Simulation summary

| formula | symmetry | system | experimental value | method | remark | top zone-centre optical mode [cm^-1] |
|---|---|---|---|---|---|---|
| Ag2KPS4 | I-42m, #121 | (100) biaxial strain, ε = +3% | - | PBEsol | without LO-TO splitting | 510 |
| ClNSr2 | R-3m, #166 | (0001) biaxial strain, ε = -4.5% | - | PBEsol | without LO-TO splitting | 437 |
| Bi2SeTe2 | - | two-dimensional structure, both in-plane lattice constants changed by +1% | - | PET-OMat-S+D3(BJ) (machine-learned potential) | without LO-TO splitting | 160 |
| CdI2-type Br2Mg | - | (0001) biaxial strain, ε = +0.5% | - | PET-MAD-S 1.6+D3(BJ) (machine-learned potential) | without LO-TO splitting | 320 |
| Pb3SnTe4 | Pm-3m, #221 | - | Sn0.25Pb0.75Te (alloy, Fm-3m): highest zone-centre phonon = 35.7 cm⁻¹ (film, 300 K, infrared reflectivity) | LDA | without LO-TO splitting | 86 |
| ordered In0.5Ga0.5As | P-4m2, #115 | at the lattice parameters of InGaSb2 | - | LDA | without LO-TO splitting | 187 |
| PdPt | P4/mmm, #123 | at the lattice parameters of NiPt | - | SevenNet-0 (machine-learned potential) | without LO-TO splitting | 240 |
| Ca2O6SnTi | P4/mmm, #123 | - | - | MACE-MPA-0 (machine-learned potential) | without LO-TO splitting | 792 |
| Cl6K2SnSr | P4/mmm, #123 | - | - | MACE-MPA-0 (machine-learned potential) | without LO-TO splitting | 263 |
| GaSe | - | two-dimensional structure, both in-plane lattice constants changed by -0.8% | - | PBE | without LO-TO splitting | 297 |
| fluorite-type Ga2Pt | Fm-3m, #225 | - | - | PBE | without LO-TO splitting | 162 |
| W2MoSi6 | C222 | +1% biaxial strain in the (001) plane | - | PBEsol | without LO-TO splitting | 422 |
| tetragonal BaO3Ti | P4mm, #99 | under uniaxial strain of +1% in the [100] direction | unstrained BaO3Ti (P4mm): highest zone-centre phonon = 515 cm⁻¹ (single crystal, Raman) | rigid-ion Morse (force field) | doubtful; without LO-TO splitting | 644 |
| ordered AlP0.5Sb0.5 | P3m1, #156 | at the lattice parameters of Al2AsSb | - | PET-MAD-S 1.6+D3(BJ) (machine-learned potential) | without LO-TO splitting | 385 |
| C5Si3 | P-43m, #215 | (001) biaxial strain, ε = -0.75% | - | Tersoff (force field) | without LO-TO splitting | 2488 |
| Na3As-type Na3Sb | - | - | - | PET-MAD-S 1.6 (machine-learned potential) | without LO-TO splitting | 207 |
| NbTaC2 | R-3m | - | - | PBEsol | without LO-TO splitting | 672 |
| AuGa2Li | Fm-3m, #225 | - | - | SevenNet-0 (machine-learned potential) | without LO-TO splitting | 244 |
| Nb4CN3 | R-3m | - | - | PET-OMAD-S (machine-learned potential) | without LO-TO splitting | 670 |
| LiH | Fm-3m | -2% uniaxial strain along [111] | unstrained LiH (Fm-3m): highest zone-centre phonon = 592.4 cm⁻¹ | PBE | without LO-TO splitting | 608 |
| spinel CdAl2O4 | Fd-3m | -1.6% uniaxial strain along [001] | - | PBEsol | without LO-TO splitting | 766 |
| K2NiF4-type O4Sr2Zr | - | - | - | CHGNet 0.3.0 (machine-learned potential) | without LO-TO splitting | 544 |
| trigonal BaSi2 | P-3m1, #164 | (0001) biaxial strain, ε = -4.5% | BaSi2 (orthorhombic, Pnma): highest zone-centre phonon = 486 cm⁻¹ (film, Raman microscopy) | revPBE | without LO-TO splitting | 449 |
| L12 FePd3 | - | - | - | PBE | without LO-TO splitting | 209 |